First-principles data

Task: estimate the r²SCAN result for RbInH4 in I41/a.
Answer: cell volume per atom 18.6 Å3/atom

Q: What does HSE06 give for KBa2Bi3O9 in P-3m1, No. 164?
A: The cell volume per atom is 15.8 Å3/atom.

When KTe (P63/mmc) is measured, the volume is 42.70 Å³/atom (diffraction).
Task: estimate the r²SCAN+rVV10 result for KTe in Cmcm, No. 63.
Answer: cell volume per atom 41.3 Å3/atom

Task: estimate the r²SCAN+rVV10 result for Bi2OTe2 in R-3m.
Answer: cell volume per atom 27.8 Å3/atom

Q: What does r²SCAN give for Ca4NiBN4 in P4/mmm, No. 123?
A: The cell volume per atom is 14.6 Å3/atom.

Task: estimate the GGA-PBEsol result for YbNiGeH in P4/nmm.
Answer: cell volume per atom 13.5 Å3/atom

Q: What does r²SCAN+D4 give for TeO2Cl2 in Cmce, No. 64?
A: The cell volume per atom is 19.6 Å3/atom.

Q: What does r²SCAN give for Nb3AsSe3 in P63/m, No. 176?
A: The cell volume per atom is 21.8 Å3/atom.

Q: What does r²SCAN+rVV10 give for Zr3S4 in Pm-3m, No. 221?
A: The cell volume per atom is 19.6 Å3/atom.

Q: What does r²SCAN give for ThPtSb in P-6m2, No. 187?
A: The cell volume per atom is 24.5 Å3/atom.

Q: What does r²SCAN give for RbMo2SbO8 in P2/c, No. 13?
A: The cell volume per atom is 16.6 Å3/atom.

Q: What does r²SCAN+rVV10 give for Cs2RbBiCl6 in R-3, No. 148?
A: The cell volume per atom is 36.3 Å3/atom.

Q: What does r²SCAN+rVV10 give for TlInTe in R-3m, No. 166?
A: The cell volume per atom is 32.2 Å3/atom.

Q: What does r²SCAN give for Re2Al3Ge in Amm2, No. 38?
A: The cell volume per atom is 14.3 Å3/atom.

Task: estimate the r²SCAN+rVV10 result for GeCl2 in R-3, No. 148.
Answer: cell volume per atom 27.8 Å3/atom

Task: estimate the r²SCAN result for LiPd2H in R-3m, No. 166.
Answer: cell volume per atom 11.4 Å3/atom